First-principles data

## B2 rhodium aluminide (space group Pm-3m)
PBEsol results
electronic DOS in a window of about ±0.2 eV centered on the Fermi energy: 0.270 states/eV per atom
average Fermi velocity: 5.689 10⁵ m/s

## hexagonal close-packed rhenium
PBE results
electronic DOS in a window of about ±0.2 eV centered on the Fermi energy: 0.787 states/eV per atom
VRH shear modulus G: 178.2 GPa
polycrystalline Young's modulus (Hill): 461.5 GPa
second-order elastic constant C11: 621.5 GPa
second-order elastic constant C12: 276.6 GPa
second-order elastic constant C13: 223.8 GPa
experimental value: shear modulus 178 GPa, Young's modulus 460 GPa (hcp, 293 K), C11 612.5 GPa (single crystal, 300 K), C12 273 GPa (hcp), C13 195.9 GPa (hexagonal, single crystal, 293 K, ultrasonic)

## Ta (space group Im-3m)
LDA results
electronic DOS in a window of about ±0.2 eV centered on the Fermi energy: 1.286 states/eV per atom
average Fermi velocity: 6.286 10⁵ m/s

## ZnNi2Si (space group Fm-3m), cell parameters taken from Ni2ZnGe
PBEsol results
electronic DOS in a window of about ±0.2 eV centered on the Fermi energy: 0.463 states/eV per atom
average Fermi velocity: 6.612 10⁵ m/s
VRH shear modulus G: 38.39 GPa
polycrystalline Young's modulus (Hill): 106.2 GPa
second-order elastic constant C11: 174.7 GPa
second-order elastic constant C12: 140.5 GPa